DFT results

monoclinic CdZn2Mg4O7 [C2/m, no. 12] by SevenNet-l3i5 (machine-learned potential) -> VRH shear modulus G 73.06 GPa, Young's modulus (Voigt–Reuss–Hill average) 189.3 GPa, ω_max(Γ) of the simulation cell 557.4 cm⁻¹, formation energy referenced to the C2/m phases of Mg4Zn3O7 and Mg4Cd3O7 16.16 meV/atom, isotropic Poisson ratio (VRH) 0.295, longitudinal acoustic velocity (polycrystalline average) 7.004 km s⁻¹
hexagonal TiSiC2 [P63mc, no. 186] by DFT (PBE) (remark: doubtful) -> average electronic part of the relative permittivity 12.77, orientationally averaged refractive index in the long-wavelength limit 3.573
rhombohedral TiBiO3 [R-3c, no. 167] by DFT (PBE) -> density of states within about 0.4 eV of the Fermi energy 0.455 states/eV per atom
trigonal Sn2Ge3Si3 [P3m1, no. 156], Ge-site As (site 3 of 3), 1 of 12 replaced by PBE+rVV10L (remark: doubtful: it includes the strain energy of another functional's geometry) -> substitution energy E_sub -0.09 eV
trigonal GaAl5N6 [P31m, no. 157], (10-10) surface, film thickness 14.1 Å by HSE06 hybrid DFT -> valence band maximum below the vacuum level 6.64 eV
L10 GaMn [P4/mmm, no. 123], (110) surface, film thickness 7.7 Å by r2SCAN meta-GGA -> density of states within about 0.2 eV of the Fermi energy 0.609 states/eV per atom, spin polarisation in the vicinity of the Fermi level -34.94 %, largest local spin magnetic moment μ_spin 3.702 Bohr magnetons
orthorhombic SnGeSi2O8 [Immm, no. 71] by r²SCAN+D3(BJ) (remark: doubtful: it includes the strain energy of another functional's geometry) -> formation energy -2.36 eV/atom
tetragonal MgKP [P4/nmm, no. 129], neutral K vacancy defect, vs. pure elements, 24 atoms/cell by SevenNet-l3i5 (machine-learned potential) -> E_form 1.17 eV
δ-AuSn [P63/mmc], neutral Au vacancy, 32-atom cell, Au-rich by optB88-vdW (remark: doubtful: it includes the strain energy of another functional's geometry) -> E_form 0.29 eV
rhombohedral Sn2Si3 [R3m, no. 160], neutral Si vacancy defect (site 6 of 6), 30 atoms per supercell by AM05 -> density of states within about 0.4 eV of the Fermi energy 0.198 states/eV per atom
monoclinic Ba4Ge2Se4Te3S [Pm, no. 6] by MACE-MPA-0 (machine-learned potential) -> formation energy -1.28 eV/atom
FeB-type titanium monosilicide [Pnma, no. 62], (001) surface, film thickness 9.8 Å by DFT (PBE) (remark: doubtful: it includes the strain energy of another functional's geometry) -> surface energy γ 2.40 J/m2
orthorhombic BeTi [Imma, no. 74] by PET-OMat-S (machine-learned potential) -> mixing energy relative to Be and Ti in the P63/mmc structure -104.8 meV/atom
B2 FeCo, (110) surface, film thickness 10.0 Å by PET-OMat-S (machine-learned potential) -> surface energy γ 2.31 J/m2
trigonal W3Zr2HfN6 [P3, no. 143] by DFT (PBE) -> density of states within about 0.4 eV of the Fermi energy 0.166 states/eV per atom, formation energy referenced to the P-6 phases of HfWN2 and ZrWN2 -0.198 meV/atom
EuRh2As2 [I4/mmm], (100) surface, 4.0 Å film by DFT (PBEsol) -> net magnetization 1.35 Bohr magnetons per atom
Rb3Au3Sb2 [R-3m], Pt substituting for Au, 1 in 12 by DFT (PBEsol) -> a 6.377 Å, unit cell dimension c 21.76 Å, mean dopant–neighbour distance over the 2 closest atoms 2.610 Å, change in cell volume per atom -0.086 %
orthorhombic WSiGe [Cmmm, no. 65], Ge-site Sn, 12.5% Sn-doped by DFT-LDA -> density of states within about 0.4 eV of the Fermi energy 0.204 states/eV per atom
trigonal Al5GaP3As3 [P3m1, no. 156], neutral P antisite on the As site (site 2 of 3), vs. pure elements, 48 atoms/cell by DFT (PBEsol) (remark: doubtful: it includes the strain energy of another functional's geometry) -> E_form -0.29 eV
monoclinic Ga4InAlAs6 [Cm, no. 8] by SevenNet-0+D3(BJ) (machine-learned potential) -> formation energy -0.31 eV/atom
tetragonal SiGeC2 [P-4m2, no. 115], neutral C vacancy defect (next to 4 Si), 32 atoms per supercell by r2SCAN meta-GGA -> mean outward displacement of first-shell atoms from the defect site -0.011 Å, maximum change in position of a host atom 0.067 Å
monoclinic BiSb5Te9 [Cm, no. 8], free-standing 2D crystal, 2L by PBE+D4 -> electron affinity (EA) 4.36 eV
monoclinic GaAlO3 [C2/m], (100) surface, 5.8 Å film by DFT (PBEsol) -> valence band maximum below the vacuum level 6.86 eV
3R-tungsten(IV) sulfide [R3m, no. 160] by PBE+D3(BJ) -> hole effective mass (harmonic mean over directions) 0.625 m0; vs experimental value: WS2 (single layer, P63/mmc): hole mass 0.4 m_e (monolayer, film, 110 K, ARPES)
monoclinic Nb2AsP [Pc, no. 7], (010) surface, film thickness 14.3 Å by r²SCAN+D3(BJ)-ATM -> surface energy γ 2.23 J/m2
tetragonal Bi2O2S (bismuth oxysulphide) [I4/mmm, no. 139], neutral S vacancy defect, 25 atoms per supercell by HSE06 hybrid DFT -> calculated widest band gap in the vicinity of the Fermi level 1.304 eV, calculated energy gap between occupied and unoccupied states 0.000 eV
pyrite-type NiS2 [Pa-3], (001) surface, 11.0 Å film by DFT (PBEsol) -> density of states within about 0.2 eV of the Fermi energy 0.673 states/eV per atom
alpha-ThSi2-type lanthanum disilicide, neutral La vacancy defect, 30 atoms per supercell by r²SCAN+SOC -> density of states within about 0.4 eV of the Fermi energy 0.409 states/eV per atom
rhombohedral AlBiSc2O6 [R3, no. 146] by DFT (PBE) -> hole effective mass (harmonic mean over directions) 3.200 m0
Ta3Nb3C2N [P3] by DFT (PBEsol) -> a 5.339 Å, unit cell dimension c 4.917 Å
orthorhombic ZrSc2As2Se2 [Pmmm, no. 47], neutral Se antisite on the As site (4-fold site), vs. pure elements, 28 atoms/cell by MACE-MPA-0 (machine-learned potential) -> E_form -1.42 eV
indium(II) telluride-I, (101) surface, film thickness 8.3 Å by DFT (PBE) -> valence band maximum below the vacuum level 4.47 eV